Computed values

r²SCAN predicts that tetragonal potassium hexachlorostannate(IV) in P4/mnc (uniaxial strain ∥ [001]: +3%) has a lattice constant a of 6.904 Å, a lattice constant c of 10.63 Å, a density of 2.684 g/cm³, a mean distance to the nearest neighbour of 2.637 Å, a shortest distance from Sn to its first shell of neighbours of 2.438 Å and a longest distance from Sn to its first shell of neighbours of 2.471 Å. In the lab, unstrained K2SnCl6 (P4/mnc) shows a = 7.058, c = 9.978 Å (diffraction). In the lab, unstrained K2SnCl6 (cubic, Fm-3m) shows a density of 2.71 g/cm³.
PBE+D3(BJ) predicts that ZrMo2ReS8 in P3m1 has a lattice constant a of 3.262 Å, a lattice constant c of 23.76 Å, a density of 5.503 g/cm³, a mean distance to the nearest neighbour of 2.435 Å, a shortest distance from Mo to its first shell of neighbours of 2.425 Å and a longest distance from Mo to its first shell of neighbours of 2.428 Å.
GGA-PBE gives Zn8S2Se3Te3 in Pm (-1.5% biaxial strain parallel to (001)) a lattice constant a of 7.030 Å, a lattice constant b of 4.062 Å, a lattice constant c of 13.63 Å, a density of 5.148 g/cm³, a mean distance to the nearest neighbour of 2.457 Å and a shortest distance from S to its first shell of neighbours of 2.354 Å.
r²SCAN predicts that SrH2GeO4 in I-42d has a lattice constant a of 7.338 Å, a lattice constant c of 6.731 Å, a density of 4.146 g/cm³ and a mean distance to the nearest neighbour of 1.451 Å.